{"compound": "rock-salt ScN", "space_group": "Fm-3m", "method": "GGA-PBE", "bulk modulus [GPa]": 199, "measured": "bulk modulus = 221 GPa (powder, synchrotron XRD in a diamond anvil cell to 53.9 GPa)"}
{"compound": "gersdorffite-P213 (NiAsS)", "method": "PET-OMAD-S (machine-learned potential)", "remark": "without LO-TO splitting", "highest phonon wavenumber at q = 0 (without LO–TO splitting) [cm-1]": 325}
{"compound": "WC-type NbN", "space_group": "P-6m2", "method": "GGA-PBE", "DOS within ~0.2 eV of EF [states/eV per atom]": 0.122}
{"compound": "WMoGe2Si2", "space_group": "P4/mmm", "method": "GGA-PBE", "DOS within ~0.2 eV of EF [states/eV per atom]": 0.161}
{"compound": "KTcSe4", "space_group": "I41/a", "method": "r2SCAN meta-GGA", "formation energy per atom [eV per atom]": -0.5}
{"compound": "SnGeSi4", "space_group": "I-4m2", "method": "GGA-PBE", "atomic volume [Å³ per atom]": 23}
{"compound": "Al", "method": "vdW-DF", "atomic volume [Å³ per atom]": 17, "measured": "volume = 16.60 Å³/atom (diffraction)"}
{"compound": "ScAlN2", "space_group": "P3m1", "method": "GGA-PBEsol", "softest optical mode frequency at q = 0 (negative if unstable) [cm-1]": 207.2, "average κL at room temperature [W/m-K]": 68.30, "κL perpendicular to c at room temperature [W/m-K]": 73.85, "c-axis lattice thermal conductivity at room temperature [W/m-K]": 57.19, "mean κ_lat of the monoisotopic crystal at room temperature [W/m-K]": 68.33}
{"compound": "Li3Al2", "space_group": "R-3m", "method": "GGA-PBEsol", "basal-plane resistivity due to electron-phonon scattering at room temperature [μΩ·cm]": 9.245, "c-axis resistivity due to electron-phonon scattering at room temperature [μΩ·cm]": 11.67, "λep": 0.264, "electronic mean free path at room temperature [nm]": 16.92}
{"compound": "InAl2P2Sb", "space_group": "P3m1", "method": "DFT-LDA", "atomic volume [Å³ per atom]": 24}
{"compound": "Ti2RhCu", "space_group": "P4mm", "method": "GGA-PBEsol", "formation energy per atom [eV per atom]": -0.4}
{"compound": "Hg3PbF8", "space_group": "Pm-3m", "method": "GGA-PBEsol", "theoretical density [g/cc]": 8.966, "avg. NN distance rNN [Å]": 2.426, "cell parameter a [Å]": 5.625, "average distance from Pb to its 8 nearest neighbors [Å]": 2.481, "average distance from Hg to its 8 nearest neighbors [Å]": 2.421}